DFT results

tetragonal Cu2Ag3Co [No. 99] by PET-OMat-S (machine-learned potential) => C44 50.03 GPa
trigonal CrMoC2 [No. 164] by LAK => mean atomic volume 9.7 Å^3/atom
tetragonal CoBe12 [No. 139], (001) plane strained biaxially by -1.5% by GGA-PBEsol => ε_zz (z normal to the (001) plane) 0.282 %
delta-GaSe, +0.5% strain applied along the [11-20] axis by r²SCAN+D3(BJ) => harmonic mean of the directional hole effective masses 0.305 m0, strain energy 0.163 meV per atom, uniaxial stress (tension positive) 0.449 GPa [experiment: GaSe (P63mc): hole mass = 1.17 m_e (film, 3 layers, in the basal plane, room-temperature ARPES)]
tetragonal BiY2O2 [No. 139], (001) plane strained biaxially by +1.5% by GGA-PBEsol => mean atomic volume 20.0 Å^3/atom
wurtzite InAs, (0001) plane strained biaxially by -1.5% by GFN1-xTB (tight binding) => strain energy 3.397 meV per atom, average in-plane stress (tensile positive) -1.298 GPa
hexagonal GaBS2 [No. 187], (0001) plane strained biaxially by -1.2% by DFT-LDA => mean atomic volume 16.2 Å^3/atom
ZrSi3 [I4/mmm], on the lattice of ZrGa3 by GGA-PBE => mean distance to the closest neighbouring atom 2.770 Å, average distance from the Si site to its 12 nearest neighbors 2.935 Å